SnSi3 in No. 156
functional: PBEsol
Voigt–Reuss–Hill shear modulus: 41.93 GPa
Hill Young's modulus E_H: 105.7 GPa
elastic stiffness constant C11: 130.5 GPa
elastic stiffness constant C12: 51.95 GPa
elastic stiffness constant C13: 32.43 GPa
elastic stiffness constant C33: 168.4 GPa

GeSi3 in No. 156, -3% equibiaxial strain in (0001)
functional: Tersoff (force field)
total energy per atom referenced to zero strain: 25.09 meV atom⁻¹
average in-plane normal stress (+ tensile, − compressive): -6.697 GPa

HfZr2NbN4 in P-6m2
functional: PET-MAD-S 1.6 (machine-learned potential)
ΔE_f: -1.81 eV atom⁻¹

Ca2SeS in No. 123
functional: PBE
remark: doubtful: it includes the strain energy of another functional's geometry
energy relative to the composition-weighted average of CaS and CaSe in their Fm-3m forms: 16.59 meV atom⁻¹

TiP-type ZrAs in No. 194, pressurized to 16 GPa
functional: r²SCAN
unit-cell parameter a: 3.683 Å
lattice parameter c: 12.58 Å
ρ: 7.467 g/cm3
mean NN distance: 2.616 Å
shortest bond length from As to its first coordination sphere: 2.586 Å
distance from arsenic to the furthest atom in its first coordination sphere: 2.706 Å
experimental value: ZrAs (P63/mmc) at ambient pressure: a = 3.805 Å (powder X-ray diffraction)

K3LiI4 in Pm-3m
functional: PBE
ΔE_f: -1.47 eV atom⁻¹

PdPt3 in No. 221
functional: r²SCAN
mean atomic volume: 15.2 Å^3/atom

CsAu in No. 221, -2.4% uniaxial deformation along [001]
functional: PBE
calculated min. direct gap: 1.343 eV

B2 LiI
functional: SCAN
mean atomic volume: 29.3 Å^3/atom
experimental value: LiI (Fm-3m): volume = 27.00 Å³/atom (diffraction)

AlB2N3 in I-4m2, -0.5% biaxial strain in the (100) plane
functional: PBEsol
mean atomic volume: 7.2 Å^3/atom

antifluorite Li2Se, -1.6% uniaxial deformation along [001]
functional: GW (G0W0 from PBE)
calculated min. direct gap: 5.100 eV

KO3Br in No. 160
functional: LAK
calculated min. direct gap: 4.197 eV

AgLi in I41/amd, on the lattice of AgAl
functional: PBE
calculated VBM–CBM gap: 0.00 eV

KAs4O6Br in No. 191
functional: MS2
hole eff. mass (directional harmonic avg.): 1.107 m_0

wurtzite ZnS, +1.6% equibiaxial strain in (0001)
functional: PBEsol
lowest optical phonon frequency at Γ (imaginary shown as negative): 69.44 cm-1
mean κ_lat (T = 300 K): 36.36 W/(m K)
κ_ph(300 K) perpendicular to the c axis: 36.66 W/(m K)
κ_ph ∥ c at 300 K: 35.76 W/(m K)
average κ_L at 300 K (isotopically pure): 40.39 W/(m K)
experimental value: unstrained ZnS (F-43m): thermal conductivity = 27 W/(m K) (m-ZnS grade); unstrained ZnS (phase not stated): thermal conductivity = 27 W/(m K) (300 K, pulse method); unstrained ZnS (wurtzite, P63mc): thermal conductivity = 27 W/(m K) (in the basal plane)

In2AlP2As in No. 119
functional: PBE+D3
mean atomic volume: 25.0 Å^3/atom

RuAl in No. 187
functional: PBEsol
ΔE_f: -0.45 eV atom⁻¹
experimental value: RuAl (Pm-3m): formation enthalpy = -120 kJ/mol

CaF2-type NiSi2, -2.25% uniaxial deformation along [001]
functional: r²SCAN
resistivity ρ at 300 K: 11.5 μΩ-cm
experimental value: unstrained NiSi2 (Fm-3m): resistivity = 50 μΩ cm (approximate value, silicide formed at 750 C)

LiZnSb in P4/nmm
functional: PBEsol+D3(BJ)
density of states N(E) averaged over approximately E_F ± 0.2 eV: 0.078 states/eV per atom

GeS in No. 187
functional: r²SCAN
ρ: 4.391 g/cm3
mean NN distance: 2.725 Å
unit-cell parameter a: 3.604 Å
lattice parameter c: 3.520 Å
mean bond length between the Ge site and its 6 nearest neighbours: 2.725 Å
experimental value: GeS (amorphous): density = 3.31 g/cm³ (freshly precipitated powder)

AlBNAs in No. 160, +1.6% equibiaxial strain in (10-10)
functional: PBEsol
mean atomic volume: 12.7 Å^3/atom

NaSbF6 in No. 225, pressurized to 3 GPa
functional: PBEsol
calculated min. direct gap: 5.122 eV

ZrSiC2 in No. 156
functional: PBE0
calculated min. direct gap: 2.173 eV

A15-type V3Ge
functional: LDA
density of states N(E) averaged over approximately E_F ± 0.2 eV: 1.516 states/eV per atom